Computed values

Crystal  Space group  Case  Functional  Remark  Result  expt.
HfW$_3$B$_4$  Pmm2, orthorhombic  -  DFT (PBEsol)  -  elastic Debye temperature 548.5 K  -
SrZnOTe  P6$_3$mc, hexagonal  -  DFT-LDA  -  mean electron mass 0.17 m_e  -
InAl$_5$AsSb$_5$  P3m1, trigonal  under 6 GPa pressure  hybrid DFT (HSE06)  -  lowest optical phonon at the zone centre (negative if imaginary) 30.00 cm⁻¹  -
SnGeSe4  P-42c  -  hybrid DFT (HSE06)  doubtful: it includes the strain energy of another functional's geometry  energy of formation -0.3 eV/atom  -
NbO$_2$  P6$_3$/mmc, hexagonal  -  r2SCAN+rVV10  doubtful: it includes the strain energy of another functional's geometry  energy of formation -2.5 eV/atom  NbO2 (I41/a): formation enthalpy -796 kJ/mol, or -2.75 eV/atom (298 K, thermochemical tables)
ScCo$_2$CSi  Fmm2, orthorhombic  -  hybrid DFT (HSE06)  -  density of states within about 0.4 eV of the Fermi level 0.256 states/eV per atom; highest zone-centre vibration of the computed cell 560.7 cm⁻¹  -
CuAl  Pm-3m  +0.8% biaxial strain in the (001) plane  BEEF-vdW  -  density of states within about 0.2 eV of the Fermi level 0.332 states/eV per atom; mean Fermi velocity 9.004 10⁵ m/s  -
TaPd  P4/mmm  -  DFT (r2SCAN)  -  density 14.81 g/cm³; mean distance to the nearest neighbour 2.801 Å; lattice constant a 2.801 Å; lattice constant c 4.106 Å; mean distance from the Pd site to its 12 nearest neighbours 2.835 Å  -
CdBi$_2$PbO$_6$  R3, rhombohedral  -  DFT (PBEsol)  without LO-TO splitting  top optical phonon 521 cm-1  -
Hf$_2$TeSe$_4$S$_2$  C2, monoclinic  -  mBEEF  doubtful: it includes the strain energy of another functional's geometry  energy of formation -1.0 eV/atom  -
TiSn$_2$S$_5$Se  P3m1, trigonal  -  r2SCAN+D3(BJ)  -  theoretical smallest direct gap 0.480 eV  -
Ru$_2$Ni  C2/c, monoclinic  -  DFT-LDA  -  density of states within about 0.2 eV of the Fermi level 1.044 states/eV per atom  -
Zn$_2$Sn$_2$SeTe$_3$  R3m, rhombohedral  -  DFT (PBEsol)  -  density of states within about 0.2 eV of the Fermi level 0.176 states/eV per atom  -
B2 YZn  Pm$\bar{3}$m, cubic  -  DFT (PBEsol)  -  density 5.867 g/cm³; mean distance to the nearest neighbour 3.050 Å; lattice constant a 3.521 Å; mean distance from the Y site to its 8 nearest neighbours 3.050 Å  a = 3.577 Å (CsCl type, 298 K)
Zr$_2$Ti$_3$VO$_2$  Imm2, orthorhombic  -2.4% [010] uniaxial strain  WC  -  density of states within about 0.2 eV of the Fermi level 0.651 states/eV per atom  -
Zr$_2$As  I4/mmm, tetragonal  under 16 GPa pressure  DFT (r2SCAN)  -  lowest optical phonon at the zone centre (negative if imaginary) 106.8 cm⁻¹  -
Nb$_2$In  I4/mmm, tetragonal  -  DFT-LDA  -  volume 19 Å³/atom  -
MoRuNi$_2$  I$\bar{4}$m2, tetragonal  -  AM05  -  volume 12 Å³/atom  -
ThNI  P4/nmm, tetragonal  -  r2SCAN+D3(BJ)  -  theoretical smallest direct gap 3.076 eV  -
CaAg$_2$In  Fm$\bar{3}$m, cubic  under 6 GPa pressure  DFT (PBEsol)  -  theoretical band gap 0.0 eV  -
KBaHgSb  F$\bar{4}$3m, cubic  -  DFT (r2SCAN)  without LO-TO splitting  top optical phonon 122 cm-1  -
MgGeO$_3$ ilmenite  -  -  HSE06+BSE  -  refractive index at 589 nm with excitons 1.931  MgGeO3 (phase not stated): refractive index 1.759 (at 589 nm, greatest principal value)
CrRh  Pmma  -  HSE03  -  lowest optical phonon at the zone centre (negative if imaginary) -207.1 cm⁻¹  -
BaTa$_2$O$_6$  P$\bar{3}$1m, trigonal  -  DFT (r2SCAN)  -  hole mass (harmonic mean over directions) 1.122 m_e  -